Simulation summary

Within r²SCAN0, pyrochlore lanthanum hafnium oxide (remark: without LO-TO splitting) is found to have a highest zone-center phonon frequency of 777 cm-1. In experiments on it, the highest zone-centre phonon is 755 cm⁻¹ (pyrochlore, powder, highest Raman-active mode, F2g, Raman spectroscopy).
RhGe (Pnma) was studied in r2SCAN, where its formation energy equals -0.55 eV/atom. In the lab, it shows a formation enthalpy of -110 kJ/mol (by direct synthesis calorimetry).
beta-digallium triselenide was studied in r2SCAN, where its volume equals 25.2 Å³/atom. Experimentally, Ga2Se3 (Cc) has a volume of 24.56 Å³/atom (diffraction).
Within revPBE+D3, BiCdO2Cl (P21/m) is found to have a volume of 18.9 Å³/atom. Measurements on it find a volume of 18.65 Å³/atom (293 K, diffraction).
Within LDA, CsErZnTe3 (#63) is found to have a volume of 32.8 Å³/atom. When it is measured, the volume is 35.01 Å³/atom (153 K, diffraction).
Within PBE0, Ca3Fe2Si3O12 (#230) is found to have a lattice constant a of 12.063 Å. Experimentally, it has a = 12.063 Å (293 K, diffraction).
Within r2SCAN, AgGaTe2 (I-42d) is found to have a cohesive energy of 2.90 eV per atom. Experiment gives it a cohesive energy of 2.81 eV per atom (heat of atomization).
tiemannite (mercuric selenide) was studied in HSE06, where its isotropic shear modulus equals 16.3 GPa, its isotropic Young's modulus equals 44.1 GPa, its isotropic Poisson's ratio equals 0.355, its elastic constant C11 equals 62.6 GPa, its elastic constant C12 equals 44.7 GPa and its elastic constant C13 equals 44.7 GPa. Experimentally, HgSe (F-43m) has a shear modulus of 14.8 GPa (isotropic average of measured elastic constants), a Poisson's ratio of 0.361 (isotropic average of measured elastic constants), a C11 of 59.5 GPa (single crystal, 298 K) and a C12 of 51.05 GPa (0 K, 10 MHz ultrasonic pulse-echo).
perovskite NaOsO3 was studied in PBE0, where its lattice constant a equals 5.367 Å, its lattice constant b equals 7.562 Å and its lattice constant c equals 5.322 Å. Measurements on it find a = 5.383, b = 7.576, c = 5.324 Å (powder, X-ray diffraction at ambient conditions, on the paper's own axes).
Heusler Ru2HfSn (Fm-3m) was studied in r²SCAN+D3, where its formation energy equals -0.72 eV/atom.
Within PBEsol, Sr2SnS3F2 (#62) is found to have a calculated band gap of 2.00 eV. Measurements on Sr2SnS3F2 (orthorhombic) find a band gap of 3.06 eV.
Within r²SCAN+D4, scheelite SrWO4 (I41/a) is found to have a highest phonon at Γ with LO-TO splitting of 934 cm⁻¹.
Within HSE06, lithium azide (LiN3) (#12) is found to have an isotropic shear modulus of 12.1 GPa, an isotropic Young's modulus of 32.6 GPa, an isotropic Poisson's ratio of 0.343, an elastic constant C11 of 61.5 GPa, an elastic constant C12 of 20.7 GPa and an elastic constant C13 of 11.1 GPa.
Within revPBE, europium(II) oxide (EuO) (#225) is found to have a lattice constant a of 5.115 Å. Experiment gives it a = 5.144 Å (298.15 K).
2H-tin(IV) sulfide (#164) (using the r2SCAN-rVV10 relaxed structure) was studied in HSE06 (remark: on the structure from r²SCAN+rVV10), where its electronic permittivity equals 6.45. Experimentally, it has an electronic permittivity of 7.6 (in the basal plane).
Within RPBE, cubic Laves phase LuIr2 is found to have a volume of 18.0 Å³/atom. In experiments on it, the volume is 17.18 Å³/atom (diffraction).
B20 cobalt monosilicide was studied in PBE0, where its volume equals 10.9 Å³/atom.
jadarite (NaLiHSiB3O8) was studied in BEEF-vdW, where its isotropic shear modulus equals 36.5 GPa, its isotropic Young's modulus equals 90.5 GPa, its isotropic Poisson's ratio equals 0.238, its elastic constant C11 equals 125 GPa, its elastic constant C12 equals 28.9 GPa and its elastic constant C13 equals 15.6 GPa.
Within r²SCAN+D3, marcasite-type iron diselenide (#58) is found to have a net magnetic moment of 0.00 μB/atom.
trirutile-type nickel tantalate was studied in PBE+D3, where its formation energy equals -2.37 eV/atom.
cubic Laves phase GdFe2 was studied in revPBE+D3, where its volume equals 15.2 Å³/atom.
Within PBE0, zincblende gallium(III) arsenide (#216) is found to have a TO phonon at Γ of 270 cm⁻¹. Experimentally, it has a zone-centre TO phonon of 269 cm⁻¹ (zincblende, 300 K, high-resistivity, oscillator fit to infrared data).
NaAsS2 (#14) was studied in r2SCAN, where its formation energy equals -0.72 eV/atom.
rocksalt zirconium mononitride was studied in vdW-DF2, where its isotropic shear modulus equals 128 GPa, its isotropic Young's modulus equals 321 GPa, its isotropic Poisson's ratio equals 0.257, its elastic constant C11 equals 446 GPa, its elastic constant C12 equals 107 GPa and its elastic constant C13 equals 107 GPa. In experiments on ZrN (Fm-3m), the shear modulus is 153 GPa (rock salt, average shear modulus), the Young's modulus is 510 GPa (fcc), the Poisson's ratio is 0.25, the C11 is 471 GPa (rock salt) and the C12 is 88 GPa (295 K, neutron scattering).